Computed values

GGA-PBE run on chalcopyrite-type zinc germanium diphosphide, -1% biaxial strain parallel to (001) finished: volume = 20 Å^3/atom [expt.: unstrained ZnGeP2 (I-42d): volume = 20.05 Å³/atom (diffraction)]
MACE-MPA-0 (machine-learned potential) run on VNbS4 [Cmmm], +2% biaxial strain in the (001) plane finished: volume = 19 Å^3/atom
r²SCAN run on Ti-Mo-Cu compound Ti2MoCu3 [P3m1], under an applied pressure of 15 GPa finished: volume = 13 Å^3/atom
CHGNet 0.3.0 (machine-learned potential) run on GaAlAs2 (gallium aluminum arsenide) [P3m1], +1.2% biaxial strain parallel to (0001) finished: volume = 24 Å^3/atom
LDA run on Pd8Ge3Si [Pmm2], under an applied pressure of 16 GPa finished: volume = 13 Å^3/atom
GGA-PBEsol run on Pb2TiHfO6 (lead titanium hafnium oxide) [I4mm] finished: volume = 13 Å^3/atom
PET-OMat-S (machine-learned potential) run on MnFeO3 [R3c], at 6 GPa finished: volume = 10 Å^3/atom
GGA-PBE run on Co2GeSi [P21], -0.5% [001] uniaxial strain finished: volume = 12 Å^3/atom
PET-MAD-S 1.6 (machine-learned potential) run on Ti3NiSi4 (titanium nickel silicide) [Pmc21], +0.5% biaxial strain parallel to (001) finished: volume = 14 Å^3/atom
PET-MAD-S 1.6 (machine-learned potential) run on MgSnGe2N4 [Cm] finished: volume = 13 Å^3/atom
GGA-PBEsol run on Sc2GaN3 (scandium gallium nitride) [P-3m1] finished: volume = 11 Å^3/atom
MACE-MPA-0 (machine-learned potential) run on Ti-Ga compound Ti5Ga4 [P63/mcm] finished: volume = 16 Å^3/atom [expt.: volume = 16.21 Å³/atom (diffraction)]
r²SCAN+rVV10 run on Pb2TiZrO6 (lead titanium zirconium oxide) [Fm-3m] finished: volume = 13 Å^3/atom
GGA-PBEsol run on AlGa3P4 (aluminum gallium phosphide) [P-43m], -1.2% biaxial strain parallel to (001) finished: volume = 20 Å^3/atom
r²SCAN+D3(BJ)-ATM run on K2TaBiO6 [Amm2] finished: volume = 14 Å^3/atom
PBE+D3(BJ) run on Ag-Cu-Al-Sn compound AgCu5AlSn [R3m] finished: volume = 14 Å^3/atom
GGA-PBEsol run on Ni-Cu compound NiCu5 [C2/m], -1.5% biaxial strain parallel to (001) finished: volume = 11 Å^3/atom
GGA-PBE run on HfNb2MoN4 (hafnium niobium molybdenum nitride) [Cm], +0.75% [001] uniaxial strain finished: volume = 11 Å^3/atom
GGA-PBE run on VMoO2 (vanadium molybdenum oxide) [P-3m1] (remark: doubtful) finished: volume = 10 Å^3/atom
GGA-PBE run on Nb7Ni6 [R-3m], +3% biaxial strain in the (0001) plane finished: volume = 15 Å^3/atom
GGA-PBE run on Ba2ZrPbO6 (barium zirconium lead oxide) [Fm-3m] finished: volume = 16 Å^3/atom
rev-vdW-DF2 run on Ge4SSe2Te [Pm] finished: volume = 24 Å^3/atom
GGA-PBE run on Ti3SnS8 (titanium tin sulfide) [P-4m2] finished: volume = 19 Å^3/atom
GGA-PBE run on TiWO5 [Amm2] finished: volume = 13 Å^3/atom
MACE-MPA-0+D3(BJ) (machine-learned potential) run on K3BiCl6 (potassium bismuth chloride) [Fm-3m] finished: volume = 35 Å^3/atom
RPBE run on HgMg3S2Se2 [Cmm2] finished: volume = 27 Å^3/atom
SevenNet-l3i5 (machine-learned potential) run on Cs2HgInF6 (cesium mercury indium fluoride) [Fm-3m], under an applied pressure of 3 GPa finished: volume = 20 Å^3/atom
r²SCAN run on MgAlCH [P4/mmm] finished: volume = 10 Å^3/atom
r²SCAN run on RuAl2B6 (ruthenium aluminum boride) [R-3m], ordering with R-3m symmetry, 67% of pairs unlike finished: volume = 8 Å^3/atom
rigid-ion Morse (force field) run on cubic strontium tin oxide [Pm-3m], +1% [001] uniaxial strain finished: volume = 14 Å^3/atom [expt.: unstrained SrSnO3 (Pnma): volume = 13.13 Å³/atom (diffraction)]
MACE-MPA-0 (machine-learned potential) run on Ca3NP [Pm-3m] finished: volume = 21 Å^3/atom [expt.: volume = 21.16 Å³/atom (diffraction)]
CHGNet 0.3.0+D3(BJ) (machine-learned potential) run on ZrPtS2Se2 [C2/m], +1% biaxial strain parallel to (100) finished: volume = 20 Å^3/atom